* Cu2ZnO3 (I-4m2): r²SCAN+U mean atomic volume 11.2 Å³ per atom
* SrIrGa (P4/nmm): r2SCAN meta-GGA mean atomic volume 23.8 Å³ per atom
* tetragonal LiYO2 (I41/amd): r2SCAN meta-GGA mean atomic volume 12.8 Å³ per atom; vs experiment: LiYO2 (P21/c): volume 12.87 Å³/atom (diffraction)
* Sr3SnOSe4 (Cmc2_1), no spin: r2SCAN meta-GGA mean atomic volume 27.2 Å³ per atom
* La2Co4Cu5Ag (Pmmm): r2SCAN meta-GGA mean atomic volume 15.7 Å³ per atom
* Nb3CrFe3Co3Ge2 (P3m1): r2SCAN meta-GGA mean atomic volume 13.5 Å³ per atom
* Pt4CuSb3 (Cmcm): r²SCAN+rVV10 mean atomic volume 19.2 Å³ per atom
* La3Hf4N3 (P-3): r2SCAN meta-GGA mean atomic volume 21.7 Å³ per atom